First-principles data

compound  symmetry  system  functional  result  observed
gallium aluminum oxide Ga3AlO6  R3, no. 146  neutral vacancy on the oxygen sublattice (site 2 of 2), 40-site supercell  HSE06@PBE  computed max. energy gap near E_F 3.805 eV; computed energy gap between occupied and unoccupied states 3.805 eV  Al0.5Ga1.5O3 (alloy, monoclinic beta, C2/m): band gap = 5.15 eV (film, XPS energy loss onset)
ZrNbCN(110) slab  P4/mmm, no. 123  thickness t = 4.6 Å  DFT-PBE  mean NN distance 2.177 angstrom; extent of the slab's atomic coordinates along the surface normal 2.295 angstrom; minimum nearest-neighbour distance 2.101 angstrom  -
YTi2Ga4  I4/mmm  -  DFT (r2SCAN)  D(E) averaged from about 0.4 eV below to about 0.4 eV above E_F 0.724 states/eV per atom  -
cobalt boride Co2B  I4/mcm, no. 140  -  DFT (r2SCAN)  D(E) averaged from about 0.4 eV below to about 0.4 eV above E_F 0.692 states/eV per atom; spin polarization near the Fermi level -61.17 %; max. atomic spin moment m_s 1.378 Bohr magnetons  ordered moment = 0.764 μB (for Co, saturation magnetization)
aluminum nitride AlN  -  (10-10) surface plane, thickness t = 8.1 Å  DFT-PBEsol  computed band gap 2.52 eV  bulk AlN (2H, P63mc): band gap = 6.2 eV (300 K)
indium aluminum gallium oxide In2AlGaO6  Cm, no. 8  neutral vacancy on the oxygen sublattice (site 4 of 6), 30-site supercell  DFT-PBEsol  computed max. energy gap near E_F 2.028 eV; computed energy gap between occupied and unoccupied states 2.028 eV  -
Al5P4As  R3m, no. 160  germanium dopant on an aluminum site (site 2 of 5), Ge doping level: 6.67%  revTPSS  computed max. energy gap near E_F 1.101 eV; computed energy gap between occupied and unoccupied states 0.000 eV  -
manganese aluminum germanide MnAlGe  -  (100)-oriented slab, thickness ≈ 8 Å  DFT-PBEsol  length of lattice vector a 3.847 angstrom; unit-cell parameter b 5.835 angstrom; mean NN distance 2.479 angstrom; vertical distance between the top and bottom atoms 6.108 angstrom  -
Mg-Zn-Pd compound Mg2ZnPd  Fm-3m, no. 225  -  DFT-PBE  V/N 16.8 Å³ per atom  -
LaCu2InO4  C2/m  -  DFT (r2SCAN)  compression modulus 119 GPa  -
InGa2P2As(100) slab  Imm2, no. 44  thickness t = 8.1 Å  HSE06@PBE  CBM depth below vacuum 3.59 eV  -
MnBi2Se2Te2  R3m  sheet, 1 layer  PET-OMat-S+D3(BJ) (machine-learned potential)  cleavage energy E_cl 0.38 J m⁻²  -